Simulation summary

formula	symmetry	theory	remark	result	observed
Hg1 Te1	F-43m	GGA-PBEsol	doubtful	Voigt–Reuss–Hill shear modulus 11.46 GPa; polycrystalline Young's modulus (Hill) 31.53 GPa; second-order elastic constant C11 50.21 GPa; second-order elastic constant C12 38.05 GPa; second-order elastic constant C44 17.50 GPa; ν_VRH 0.375	shear modulus 14.6 GPa (290 K, Hill average from single-crystal stiffnesses), Young's modulus 39.4 GPa (290 K, Hill average from single-crystal stiffnesses), C11 54.8 GPa (zincblende, 290 K), C12 38.1 GPa (zincblende, 290 K), C44 22.2 GPa, Poisson's ratio 0.35 (290 K, Hill average from single-crystal stiffnesses)
Al1 Ga1 N3 Y1	Cm	MACE-MPA-0+D3(BJ) (machine-learned potential)	-	Voigt–Reuss–Hill shear modulus 66.27 GPa; polycrystalline Young's modulus (Hill) 174.9 GPa	-
Al3 Hf4 Zr1	P-6m2	SevenNet-0 (machine-learned potential)	-	Voigt–Reuss–Hill shear modulus 24.11 GPa; polycrystalline Young's modulus (Hill) 67.43 GPa; second-order elastic constant C11 131.4 GPa; second-order elastic constant C12 95.32 GPa; second-order elastic constant C13 98.78 GPa; second-order elastic constant C33 147.8 GPa	-
L1₂-ordered AgPd₃	-	MACE-MPA-0 (machine-learned potential)	-	Voigt–Reuss–Hill shear modulus 43.09 GPa; polycrystalline Young's modulus (Hill) 116.2 GPa; highest Γ-point phonon frequency of the simulation cell 181.2 1/cm; enthalpy of mixing ΔH_mix with respect to pure Fm-3m silver and Fm-3m palladium -25.05 meV per atom; ν_VRH 0.348; longitudinal sound velocity v_l (polycrystalline) 4.085 km/s	-
ordered In₀.₅Ga₀.₅Sb	P3m1	GGA-PBEsol	doubtful	Voigt–Reuss–Hill shear modulus 22.79 GPa; polycrystalline Young's modulus (Hill) 58.89 GPa; second-order elastic constant C11 77.48 GPa; second-order elastic constant C12 35.75 GPa; second-order elastic constant C13 25.07 GPa; second-order elastic constant C33 98.63 GPa	-
Cd2Zn2S3Te	P3m1	PET-MAD-S 1.6 (machine-learned potential)	-	Voigt–Reuss–Hill shear modulus 19.85 GPa; polycrystalline Young's modulus (Hill) 53.35 GPa; second-order elastic constant C11 80.43 GPa; second-order elastic constant C12 42.96 GPa; second-order elastic constant C13 39.16 GPa; second-order elastic constant C33 113.1 GPa	-
Pb2 S2 Se1 Sn1	Cm	GGA-PBE	-	Voigt–Reuss–Hill shear modulus 22.49 GPa; polycrystalline Young's modulus (Hill) 56.65 GPa; ν_VRH 0.260; longitudinal sound velocity v_l (polycrystalline) 3.190 km/s; shear sound speed (polycrystalline) 1.818 km/s	-
As1 Bi1 K2 S6 Sn1	P3	MACE-MPA-0 (machine-learned potential)	-	Voigt–Reuss–Hill shear modulus 9.97 GPa; polycrystalline Young's modulus (Hill) 26.45 GPa; highest Γ-point phonon frequency of the simulation cell 317.7 1/cm; K₂As₂SnS₆–K₂Bi₂SnS₆ mixing energy (P-3 endmembers as reference) 26.41 meV per atom; ν_VRH 0.327; longitudinal sound velocity v_l (polycrystalline) 3.254 km/s	-
CsScCl3	Pm-3m	PET-MAD-S 1.6 (machine-learned potential)	-	Voigt–Reuss–Hill shear modulus 21.37 GPa; polycrystalline Young's modulus (Hill) 53.93 GPa; second-order elastic constant C11 78.44 GPa; second-order elastic constant C12 17.32 GPa; second-order elastic constant C44 16.77 GPa	-
Al1 B1 Ga2 P4	P-42m	DFT-LDA	-	Voigt–Reuss–Hill shear modulus 62.81 GPa; polycrystalline Young's modulus (Hill) 157.4 GPa; AlGa₃P₄–AlB₃P₄ mixing energy (P-43m endmembers as reference) 56.66 meV per atom	-
ordered Hf₀.₂₅Zr₀.₇₅SiS	I4mm	GGA-PBEsol	-	Voigt–Reuss–Hill shear modulus 92.54 GPa; polycrystalline Young's modulus (Hill) 227.7 GPa; highest Γ-point phonon frequency of the simulation cell 421.2 1/cm; ZrSiS–HfSiS mixing energy (P4/nmm endmembers as reference) 0.217 meV per atom; ν_VRH 0.230; longitudinal sound velocity v_l (polycrystalline) 6.740 km/s	-
Cd4 Mg1 O6 Zn1	Cm	SevenNet-0 (machine-learned potential)	-	Voigt–Reuss–Hill shear modulus 24.30 GPa; polycrystalline Young's modulus (Hill) 67.43 GPa; highest Γ-point phonon frequency of the simulation cell 498.3 1/cm; MgZn₅O₆–MgCd₅O₆ mixing energy (Cm endmembers as reference) 2.999 meV per atom; ν_VRH 0.387; longitudinal sound velocity v_l (polycrystalline) 4.800 km/s	-
C1 Fe2 Ni1	Cc	PET-OMat-S (machine-learned potential)	-	Voigt–Reuss–Hill shear modulus 72.54 GPa; polycrystalline Young's modulus (Hill) 194.2 GPa; highest Γ-point phonon frequency of the simulation cell 634.0 1/cm; Ni₃C–Fe₃C mixing energy (R-3c endmembers as reference) 29.04 meV per atom	-
VNbO4	Imm2	PET-OMat-S (machine-learned potential)	-	Voigt–Reuss–Hill shear modulus 22.55 GPa; polycrystalline Young's modulus (Hill) 63.05 GPa	-
Pd2Pt4Ge3	Amm2	PET-MAD-S 1.6 (machine-learned potential)	-	Voigt–Reuss–Hill shear modulus 19.50 GPa; polycrystalline Young's modulus (Hill) 56.16 GPa	-
Hf3Se5S	P31m	PET-OMat-S+D3(BJ) (machine-learned potential)	-	Voigt–Reuss–Hill shear modulus 28.35 GPa; polycrystalline Young's modulus (Hill) 68.69 GPa; highest Γ-point phonon frequency of the simulation cell 289.2 1/cm; HfSe₂–HfS₂ mixing energy (P-3m1 endmembers as reference) 1.621 meV per atom; ν_VRH 0.211	-
Mn1 P1 V1	P4/nmm	MACE-MPA-0 (machine-learned potential)	-	Voigt–Reuss–Hill shear modulus 70.88 GPa; polycrystalline Young's modulus (Hill) 187.9 GPa; second-order elastic constant C11 195.8 GPa; second-order elastic constant C12 160.5 GPa; second-order elastic constant C13 143.3 GPa; second-order elastic constant C33 376.8 GPa	-
ordered InAl₀.₅Ga₀.₅O₃	Cm	MACE-MPA-0 (machine-learned potential)	-	Voigt–Reuss–Hill shear modulus 58.90 GPa; polycrystalline Young's modulus (Hill) 153.8 GPa; highest Γ-point phonon frequency of the simulation cell 722.9 1/cm; InAlO₃–InGaO₃ mixing energy (C2/m endmembers as reference) 6.41 meV per atom	-
Bi3 Pt2 Sb1	R-3	PET-MAD-S 1.6 (machine-learned potential)	-	Voigt–Reuss–Hill shear modulus 38.27 GPa; polycrystalline Young's modulus (Hill) 101.1 GPa; second-order elastic constant C11 141.8 GPa; second-order elastic constant C12 68.84 GPa; second-order elastic constant C13 69.85 GPa; second-order elastic constant C33 145.4 GPa	-
Li1 S2 Sb1	P2₁/m	GGA-PBE	doubtful	Voigt–Reuss–Hill shear modulus 16.88 GPa; polycrystalline Young's modulus (Hill) 41.25 GPa; ν_VRH 0.222; longitudinal sound velocity v_l (polycrystalline) 3.597 km/s; shear sound speed (polycrystalline) 2.151 km/s; θ_D^el 253.1 K	-
Pd1 Si2 Ti1	P2₁/m	PET-OMat-S (machine-learned potential)	-	Voigt–Reuss–Hill shear modulus 41.48 GPa; polycrystalline Young's modulus (Hill) 113.1 GPa; ν_VRH 0.363; longitudinal sound velocity v_l (polycrystalline) 5.789 km/s; shear sound speed (polycrystalline) 2.682 km/s; θ_D^el 363.4 K	-
rock-salt CdS	Fm-3m	DFT-LDA	-	Voigt–Reuss–Hill shear modulus 42.87 GPa; polycrystalline Young's modulus (Hill) 112.6 GPa; second-order elastic constant C11 186.7 GPa; second-order elastic constant C12 57.63 GPa; second-order elastic constant C44 32.43 GPa; ν_VRH 0.314	CdS (P63mc): Young's modulus 45 GPa, Poisson's ratio 0.364 (isotropic average of measured elastic constants); CdS (hexagonal, P63mc): shear modulus 15 GPa (293 K, polycrystal average from single-crystal data)
ordered InTe₀.₂₅S₀.₂₅Se₀.₅	Cm	PET-MAD-S 1.6+D3(BJ) (machine-learned potential)	-	Voigt–Reuss–Hill shear modulus 14.89 GPa; polycrystalline Young's modulus (Hill) 37.98 GPa; highest Γ-point phonon frequency of the simulation cell 273.4 1/cm; In₂TeSe–In₂SSe mixing energy (Cm endmembers as reference) 11.27 meV per atom	-
Mo1 S4 Ta1	Pmmn	DFT-LDA	-	Voigt–Reuss–Hill shear modulus 39.88 GPa; polycrystalline Young's modulus (Hill) 99.87 GPa; ν_VRH 0.252	-
Al1 As2 Ga2 Sb1	P1	PET-OMat-S+D3(BJ) (machine-learned potential)	-	Voigt–Reuss–Hill shear modulus 36.03 GPa; polycrystalline Young's modulus (Hill) 90.50 GPa; highest Γ-point phonon frequency of the simulation cell 353.4 1/cm; Ga₃As₂Sb–Al₃As₂Sb mixing energy (Imm2 endmembers as reference) 3.158 meV per atom	-
ordered Ba₂Hf₀.₅Zr₀.₅PbO₆	I4/mmm	GGA-PBEsol	-	Voigt–Reuss–Hill shear modulus 83.31 GPa; polycrystalline Young's modulus (Hill) 209.2 GPa; highest Γ-point phonon frequency of the simulation cell 755.7 1/cm	-
ordered InSe₀.₅S₀.₅	P6₃mc	rVV10	-	Voigt–Reuss–Hill shear modulus 13.80 GPa; polycrystalline Young's modulus (Hill) 35.76 GPa; second-order elastic constant C11 63.70 GPa; second-order elastic constant C12 21.93 GPa; second-order elastic constant C13 14.86 GPa	-
Ag1 Cu3 Pt2	Amm2	EAM (force field)	-	Voigt–Reuss–Hill shear modulus 45.94 GPa; polycrystalline Young's modulus (Hill) 125.6 GPa; ν_VRH 0.367; longitudinal sound velocity v_l (polycrystalline) 3.908 km/s; shear sound speed (polycrystalline) 1.789 km/s; θ_D^el 253.5 K	-
ilmenite-type NaNbO₃	R-3	MACE-MPA-0+D3(BJ) (machine-learned potential)	-	Voigt–Reuss–Hill shear modulus 38.89 GPa; polycrystalline Young's modulus (Hill) 99.60 GPa; second-order elastic constant C11 180.0 GPa; second-order elastic constant C12 80.60 GPa; second-order elastic constant C13 28.93 GPa; second-order elastic constant C33 97.27 GPa	-